DFT results

hybrid DFT (HSE06) run on hexagonal perovskite Ba₅Nb₄O₁₅ finished: calculated band-gap energy = 4.12 eV [experiment: band gap = 3.91 eV (powder, diffuse reflectance onset)]
r²SCAN+rVV10 run on C in Immm, No. 71 finished: bulk modulus B = 47 GPa [experiment: C (diamond, Fd-3m): bulk modulus = 443 GPa (polycrystal, CVD diamond)]
r²SCAN+rVV10 run on TlSn₂Br₅ in I4/mcm, No. 140 finished: formation energy per atom = -0.88 eV/atom
DFT (r2SCAN) run on La₃Ta₂N₆ in I4/mmm, No. 139, (103) facet finished: γ_surf = 1.49 J/m2